crystal  symmetry  method  result  experiment
manganese tungstate (MnWO4)  P2/c, no. 13  HSE  frequency of the highest optical mode at Γ with LO–TO splitting 912 1/cm  -
Cr7C3  Pnma  HSE06+D3  V/N 10.5 Å3/atom  volume = 9.63 Å³/atom (diffraction)
Tl2SeO4  Pnma  r²SCAN  V/N 18.9 Å3/atom  volume = 18.91 Å³/atom (diffraction)
full-Heusler InMnCu2  -  r²SCANh  net spin moment 1.03 μ_B/atom  saturation moment per atom = 1 μB (moment per Mn)